First-principles data

Task: estimate the PBE result for a neutral vacancy on the Cd sublattice in fluorite CdF2 (No. 225) (24-atom cell, F-rich).
Answer: formation energy 1.4 eV

In the lab, GeBiSbTe4 (trigonal, R-3m) shows a band gap of 0.2 eV.
Q: What does rVV10 give for GeBiSbTe4 (C2/m)?
A: The calculated widest gap near the Fermi level is 0.381 eV and the calculated gap between filled and empty levels is 0.381 eV.

Task: estimate the PET-OMat-S (machine-learned potential) result for Nb5W3C8 (I4/mmm).
Answer: volume 11 Å³/atom

Q: What does r²SCAN+D3(BJ) give for a two-dimensional (2D) nanosheet of MoReS8W2 (No. 6) (1 layer)?
A: The formation energy is -0.8 eV/atom.

Q: What does r2SCAN give for a neutral Co-on-Ni antisite in CoCuNi (No. 156) (27-atom cell, from the pure elements) (remark: doubtful: it includes the strain energy of another functional's geometry)?
A: The formation energy is 0.0 eV.

Task: estimate the PET-OMat-S (machine-learned potential) result for ClCs2I5PbSn (No. 47).
Answer: formation energy -1.2 eV/atom

Q: What does PBEsol give for a (11-20) slab of AgInSTe (No. 160) (5.9 Å film)?
A: The surface energy is 0.5 J/m2.

Task: estimate the PBEsol result for a (11-20) slab of FeNi (No. 187) (6.2 Å film).
Answer: surface energy 2.6 J/m2

Q: What does PBEsol give for a (11-20) slab of CoFeMn (No. 156) (6.1 Å film) (remark: doubtful)?
A: The calculated band gap is 0.0 eV.

Task: estimate the r2SCAN result for CN5Zr6 (No. 12).
Answer: density 7.113 g/cm³, mean distance to the nearest neighbour 2.284 Å, lattice constant a 14.20 Å, lattice constant b 3.262 Å, lattice constant c 6.517 Å and β of the conventional cell 103.3 °

Task: estimate the WC result for the (100) surface of HfSiO4 (P-421m) (4.5 Å film) (remark: doubtful: it includes the strain energy of another functional's geometry).
Answer: surface energy 0.4 J/m2

Q: What does PW91 give for a neutral vacancy on the Te sublattice (site 3 of 3) in ordered W0.5Mo0.5Se0.5Te1.5 (No. 156) (24-atom cell, from the pure elements) (remark: doubtful: it includes the strain energy of another functional's geometry)?
A: The formation energy is 2.2 eV.

Task: estimate the LDA result for a neutral Zn vacancy in zinc blende ZnS (F-43m) (32-atom cell) (remark: doubtful: the moment doesn't fit the electron count, so bands are partly filled on this k-mesh).
Answer: net spin moment of the cell 0.599 μB and largest spin moment on one atom 0.053 μB

Task: estimate the PBE result for a neutral vacancy on the Pb sublattice in Pb2Pd (No. 140) (24-atom cell, Pb-rich) (remark: doubtful: it includes the strain energy of another functional's geometry).
Answer: formation energy 0.8 eV

Task: estimate the PBEsol result for a (11-20) slab of Al2CaSi2 (No. 164) (8.3 Å film).
Answer: surface energy 1.0 J/m2

In the lab, the (100) surface of Ga2O3 (C2/m) shows an electron affinity of 4 eV (single crystal, (100) face, photoemission spectroscopy).
Q: What does PBEsol+D3 give for a (1 0 0) slab of monoclinic Ga2O3 (11.9 Å film)?
A: The electron affinity is 4.9 eV.

Q: What does PBE give for a neutral Ti-on-Mn antisite in MgMnO6Ti2 (No. 146) (40-atom cell)?
A: The net spin moment of the cell is 17 μB and the largest spin moment on one atom is 4.310 μB.

As measured, SiO2 (P41212) has a formation enthalpy of -909.5 kJ/mol (α-cristobalite, 298 K).
Task: estimate the r2SCAN result for alpha-cristobalite SiO2 (P41212) (remark: doubtful: it includes the strain energy of another functional's geometry).
Answer: formation energy -3.0 eV/atom

Task: estimate the MACE-MPA-0 (machine-learned potential) result for a (0 1 0) slab of ordered Hf0.5Ti0.5N (No. 59) (6.6 Å film).
Answer: surface energy 1.4 J/m2

Q: What does r2SCAN give for a (1 1 1) slab of diamond-cubic Ge (No. 227) (6.7 Å film, hydrogen-capped)?
A: The ionization potential is 4.8 eV.

Task: estimate the SevenNet-l3i5 (machine-learned potential) result for a neutral vacancy on the C sublattice (site 2 of 4) in C4Si3Ta (No. 156) (32-atom cell, from the pure elements).
Answer: formation energy 2.0 eV

Task: estimate the PBEsol result for HgMg3O6Zn2 (No. 5).
Answer: bulk modulus 122 GPa

Task: estimate the PBEsol result for a (11-20) slab of B2CS (No. 160) (8.7 Å film).
Answer: ionization potential 4.7 eV

Task: estimate the r2SCAN result for a (111) film of CeSn3 (about 8 Å thick, with La for the outermost Ce).
Answer: magnetic moment 0.1 μB/atom